We ran r2SCAN on TiHfCN (space group #123) and found that its C13 is 113.5 GPa, its C33 is 536.5 GPa, its C44 is 184.9 GPa, its ν (Hill average) is 0.199, its longitudinal acoustic velocity (polycrystalline average) is 7.519 km/s and its polycrystalline shear wave velocity is 4.608 km/s. Experiment gives TiHfCN (alloy, Fm-3m) a Poisson's ratio of 0.21 (sound velocity).
When wurtzite CuI (space group P63mc) is calculated with PBEsol, the C13 is 32.61 GPa, the C33 is 86.25 GPa, the C44 is 13.69 GPa, the ν (Hill average) is 0.348, the longitudinal acoustic velocity (polycrystalline average) is 3.428 km/s and the polycrystalline shear wave velocity is 1.655 km/s. Measurements on CuI (zincblende, F-43m) find a longitudinal speed of sound of 2.797 km/s (single crystal, 300 K, Hill average of single-crystal constants, ultrasonic pulse).
We ran PBEsol on TiAgPt<sub>2</sub> (space group #187) and found that its C13 is 134.6 GPa, its C33 is 291.2 GPa, its C44 is 38.73 GPa, its isotropically averaged Drude plasma energy is 5.984 eV, its ħω_p,ab is 7.096 eV and its Drude plasma frequency for light polarized along c is 2.590 eV.
When TaN (space group I41md) is calculated with PBEsol, the C13 is 164.9 GPa, the C33 is 707.2 GPa, the C44 is 249.8 GPa, the ν (Hill average) is 0.202, the longitudinal acoustic velocity (polycrystalline average) is 6.899 km/s and the polycrystalline shear wave velocity is 4.216 km/s.
When ordered Mg<sub>0.5</sub>Zn<sub>0.5</sub>Se (space group #160) is calculated with PBEsol, the C13 is 35.94 GPa, the C33 is 97.31 GPa, the C44 is 15.92 GPa, the ν (Hill average) is 0.339, the longitudinal acoustic velocity (polycrystalline average) is 4.395 km/s and the polycrystalline shear wave velocity is 2.168 km/s.
When TiSiC<sub>2</sub> (space group #115) is calculated with PBE, the C13 is 130.2 GPa, the C33 is 299.8 GPa, the C44 is 57.25 GPa, the ν (Hill average) is 0.342, the longitudinal acoustic velocity (polycrystalline average) is 8.772 km/s and the polycrystalline shear wave velocity is 4.294 km/s.
When Al<sub>3</sub>PAs<sub>2</sub> (space group #119) is calculated with PBEsol, the C13 is 58.23 GPa, the C33 is 113.4 GPa, the C44 is 53.70 GPa, the ν (Hill average) is 0.272, the empirically estimated Vickers hardness is 6.260 GPa and the longitudinal acoustic velocity (polycrystalline average) is 6.348 km/s.
We ran PBEsol on Rh2CuAl (space group P4/mmm) and found that its C13 is 181.5 GPa, its C33 is 293.3 GPa, its C44 is 135.1 GPa, its ν (Hill average) is 0.321, its longitudinal acoustic velocity (polycrystalline average) is 5.924 km/s and its polycrystalline shear wave velocity is 3.042 km/s.
When VTiC (space group R3m) is calculated with PBEsol, the C13 is 122.2 GPa, the C33 is 260.6 GPa, the C44 is 20.12 GPa, the isotropically averaged Drude plasma energy is 4.298 eV, the ħω_p,ab is 4.155 eV and the Drude plasma frequency for light polarized along c is 4.570 eV.
When LiPt (space group P-6m2) is calculated with PBEsol, the C13 is 46.82 GPa, the C33 is 174.7 GPa, the C44 is 28.82 GPa, the ν (Hill average) is 0.306, the longitudinal acoustic velocity (polycrystalline average) is 4.063 km/s and the polycrystalline shear wave velocity is 2.147 km/s.
We ran r2SCAN on ordered Hf<sub>0.5</sub>Ti<sub>0.5</sub>B (space group #123) and found that its C13 is 59.79 GPa, its C33 is 398.7 GPa, its C44 is 56.95 GPa, its isotropically averaged Drude plasma energy is 7.118 eV, its ħω_p,ab is 7.073 eV and its Drude plasma frequency for light polarized along c is 7.208 eV.
We ran PBEsol on TaCo2Al (space group P4/mmm) and found that its C13 is 161.7 GPa, its C33 is 326.7 GPa, its C44 is 126.6 GPa, its isotropically averaged Drude plasma energy is 5.224 eV, its ħω_p,ab is 5.053 eV and its Drude plasma frequency for light polarized along c is 5.551 eV.
When RuIrCuAl (space group P4mm) is calculated with r2SCAN, the C13 is 210.1 GPa, the C33 is 253.8 GPa, the C44 is 184.0 GPa, the isotropically averaged Drude plasma energy is 4.313 eV, the ħω_p,ab is 4.802 eV and the Drude plasma frequency for light polarized along c is 3.111 eV.
We ran PBEsol on MgHgS2 (space group P-4m2) and found that its C13 is 51.65 GPa, its C33 is 64.81 GPa, its C44 is 24.03 GPa, its ν (Hill average) is 0.371, its longitudinal acoustic velocity (polycrystalline average) is 3.998 km/s and its polycrystalline shear wave velocity is 1.809 km/s.
When IrCu (space group #123) is calculated with PBE, the C13 is 195.1 GPa, the C33 is 235.4 GPa, the C44 is 98.14 GPa, the ν (Hill average) is 0.358, the longitudinal acoustic velocity (polycrystalline average) is 4.514 km/s and the polycrystalline shear wave velocity is 2.126 km/s.
When NiCu<sub>2</sub>Hg (space group #123) is calculated with LDA, the C13 is 145.6 GPa, the C33 is 227.3 GPa, the C44 is 79.40 GPa, the ν (Hill average) is 0.344, the longitudinal acoustic velocity (polycrystalline average) is 4.523 km/s and the polycrystalline shear wave velocity is 2.208 km/s.
We ran r2SCAN on TaSiC<sub>2</sub> (space group #156) and found that its C13 is 114.9 GPa, its C33 is 401.4 GPa, its C44 is 80.41 GPa, its isotropically averaged Drude plasma energy is 3.730 eV, its ħω_p,ab is 3.796 eV and its Drude plasma frequency for light polarized along c is 3.596 eV.
When WGeC<sub>2</sub> (space group #156) is calculated with PBEsol, the C13 is 113.7 GPa, the C33 is 451.5 GPa, the C44 is 62.12 GPa, the isotropically averaged Drude plasma energy is 3.913 eV, the ħω_p,ab is 3.800 eV and the Drude plasma frequency for light polarized along c is 4.130 eV.
When BeCuS<sub>2</sub> (space group #115) is calculated with PBEsol, the C13 is 79.59 GPa, the C33 is 155.5 GPa, the C44 is 52.73 GPa, the ν (Hill average) is 0.332, the longitudinal acoustic velocity (polycrystalline average) is 6.210 km/s and the polycrystalline shear wave velocity is 3.117 km/s.
We ran PBEsol on TaNbGe (space group #156) and found that its C13 is 149.5 GPa, its C33 is 262.2 GPa, its C44 is 78.04 GPa, its isotropically averaged Drude plasma energy is 4.755 eV, its ħω_p,ab is 4.728 eV and its Drude plasma frequency for light polarized along c is 4.807 eV.
We ran PBEsol on CaMg<sub>2</sub>Bi<sub>2</sub> (space group #164) (at 1 GPa) and found that its C13 is 25.16 GPa, its C33 is 67.15 GPa, its C44 is 28.31 GPa, its ν (Hill average) is 0.252, its longitudinal acoustic velocity (polycrystalline average) is 3.599 km/s and its polycrystalline shear wave velocity is 2.072 km/s.
When LuAg2 (space group I4/mmm) is calculated with PBEsol, the C13 is 71.99 GPa, the C33 is 166.4 GPa, the C44 is 46.26 GPa and the ν (Hill average) is 0.325.
We ran PBE on α-Ti (space group P63/mmc) and found that its C13 is 76.87 GPa, its C33 is 191.1 GPa, its C44 is 43.24 GPa, its ν (Hill average) is 0.324, its longitudinal acoustic velocity (polycrystalline average) is 6.159 km/s and its polycrystalline shear wave velocity is 3.140 km/s. When it is measured, the C13 is 69.4 GPa (single crystal), the C33 is 181 GPa (α (hcp), single crystal, 298 K), the C44 is 46.7 GPa (hcp), the Poisson's ratio is 0.35 (298 K), the longitudinal speed of sound is 6070 m/s (298 K) and the transverse speed of sound is 3.125 km/s (polycrystal, 295 K).
When AuAg<sub>2</sub>In (space group #164) is calculated with PBEsol, the C13 is 87.74 GPa, the C33 is 163.7 GPa, the C44 is 30.47 GPa, the isotropically averaged Drude plasma energy is 8.005 eV, the ħω_p,ab is 8.300 eV and the Drude plasma frequency for light polarized along c is 7.380 eV.